Calculated properties

1. thorium ruthenium silicide (ThRu2Si2) (space group I4/mmm): r²SCAN near-Fermi-level density of states (DOS, window half-width ≈ 0.2 eV) 0.445 states/eV per atom
2. intermetallic WPb2 (space group P6_222): PBE mean atomic volume 22.8 Å³ per atom
3. ordered GaP0.5As0.5 (space group P-4m2), on the lattice of In2PAs: PBEsol (remark: without LO-TO splitting) highest Γ-point phonon frequency 244 cm-1
4. C1 Ni1 O3 (space group R-3c), +2% uniaxial strain along [11-20]: PET-OMat-S (machine-learned potential) mean atomic volume 9.4 Å³ per atom; vs measured: unstrained C1 Ni1 O3 (R-3c): volume = 9.05 Å³/atom (diffraction)
5. C1 Ge2 Si1 (space group P3m1), at 12 GPa: GFN1-xTB (tight binding) mean atomic volume 16.9 Å³ per atom
6. ordered Ta0.5Nb0.5As0.5P0.5 (space group Cm): SevenNet-l3i5 (machine-learned potential) (remark: without LO-TO splitting) highest Γ-point phonon frequency 355 cm-1
7. tungsten phosphide (WP) (space group I4_1md): PBEsol elastic stiffness constant C13 187.7 GPa, elastic stiffness constant C33 347.9 GPa, elastic stiffness constant C44 116.6 GPa, polycrystalline Poisson's ratio ν (Hill average) 0.295, polycrystalline longitudinal sound velocity 5.852 km/s, transverse acoustic velocity vT in polycrystalline form 3.155 km/s
8. Cl1 I1 In1 Na1 (space group P4/mmm): PET-MAD-S 1.6 (machine-learned potential) lowest ω_opt(Γ) (< 0 if imaginary) -101.5 cm-1
9. chromium nitride (CrN) (space group I4/mmm): LAK largest local spin magnetic moment μ_spin 2.659 μB; vs measured: CrN (phase not stated): ordered moment = 2.4 μB (for Cr, 77 K)
10. Cl1 Na2 O8 P1 (space group P3), +1.5% uniaxial strain along [0001]: MACE-MPA-0 (machine-learned potential) ΔE vs. the undeformed cell 0.467 meV atom⁻¹, uniaxial stress σ (positive in tension) 0.408 GPa
11. SrLa2Sn3O9 (space group P-3m1), at 2.5 GPa: PBEsol near-Fermi-level density of states (DOS, window half-width ≈ 0.4 eV) 0.452 states/eV per atom
12. Ge1 Li4 O4 (space group P-1): PBE0@PBE theoretical band gap 6.56 eV
13. villiaumite (NaF), at 9 GPa: HSE06 theoretical Eg (direct) 9.476 eV; vs measured: NaF (Fm-3m) at ambient pressure: optical gap = 10.71 eV
14. sodium nickel chloride (Na2NiCl4) (space group I4_1/amd): PET-OMat-S (machine-learned potential) (remark: without LO-TO splitting) highest Γ-point phonon frequency 263 cm-1
15. Sb2 Te3 (space group Pnma), -1.2% uniaxial strain along [001]: optB88-vdW (remark: doubtful) directionally averaged hole effective mass (harmonic mean) 0.739 m_0; vs measured: unstrained Sb2 Te3 (trigonal, R-3m): hole mass = 0.34 m_e (density-of-states)
16. barium scandium bismuth oxide (Ba2ScBiO6) (space group P4/mmm): PBE mean atomic volume 15.5 Å³ per atom
17. Sc2BiFeO6 (space group R3): PBE magnetic moment per atom 0.50 Bohr magnetons per atom
18. Mg4 N8 Si2 Sn1 Zr1 (space group P1): PET-OMAD-S (machine-learned potential) bulk modulus B0 140 GPa
19. Ge1 Lu2 Mn1 Te5 (space group P3m1): PBEsol (remark: doubtful: the gap is so narrow that the bands may be inverted) electron band mass 0.59 m_0
20. Hf1 O8 Si3 (space group P3), at 1.5 GPa: WC theoretical band gap 5.54 eV
21. sodium tantalum nitride (NaTaN2) (space group R-3m), +1.5% biaxial strain in the (0001) plane: r²SCAN ΔE vs. the undeformed cell 8.431 meV atom⁻¹, mean biaxial stress (tension positive) 7.405 GPa
22. lanthanum scandium nitride (La3Sc2N5) (space group C2/m), +1.5% biaxial strain in the (001) plane: PBE theoretical band gap 0.00 eV
23. ordered Cd0.5Zn0.5Se (space group P-4m2): r²SCAN mean atomic volume 25.5 Å³ per atom
24. L10 AuCu, -1% biaxial strain in the (001) plane: LDA theoretical band gap 0.00 eV